## NaCl-type ScSe
r2SCAN results
remark: without LO-TO splitting
ω_max(Γ): 238 cm-1

## Al1 In1 P2 [No. 156]
PBEsol results
lowest optical phonon frequency at Γ (imaginary shown as negative): 72.22 cm-1
Tr(κL)/3 at room temperature: 36.90 W/m·K
phonon thermal conductivity perpendicular to the c-axis at room temperature: 41.82 W/m·K
phonon thermal conductivity along the c-axis at room temperature: 27.06 W/m·K
κl,avg (300 K, no isotope scattering): 37.02 W/m·K

## Au1 Ge1 Sc1 [No. 186], -4.5% biaxial (0001) strain at constant perpendicular cell length
r2SCAN results
strain energy: 86.34 meV per atom
⟨σ∥⟩ (tension positive): -18.51 GPa

## CdHgS2 [P3m1]
PBE results
ΔHf: -0.40 eV/atom

## Mo2 Nb1 W1 [No. 225]
LDA results
ΔHf: -0.11 eV/atom

## Mo
PBE results
atomic volume: 15.9 Å³ per atom
experiment: volume = 15.59 Å³/atom (diffraction)

## MgZnSSe [Pmm2]
GLLB-SC results
directional harmonic mean hole mass ⟨1/mh*⟩⁻¹: 0.505 m0

## B2 P1 Sb1 [No. 160], +3% biaxial (0001) strain at constant perpendicular cell length
revPBE+D3(BJ)+SOC results
calculated Eg (direct): 1.101 eV

## Ag1 Cu2 Rh1 [No. 123]
MACE-MPA-0 (machine-learned potential) results
remark: without LO-TO splitting
ω_max(Γ): 215 cm-1

## As2 Sr1 Zn2 [No. 164]
PBEsol results
atomic volume: 21.9 Å³ per atom

## ScNiBi [F-43m], on the lattice of YNiBi
LDA results
calculated Eg (direct): 0.380 eV

## C6 Y1 [No. 221]
PBEsol results
remark: without LO-TO splitting
ω_max(Γ): 1567 cm-1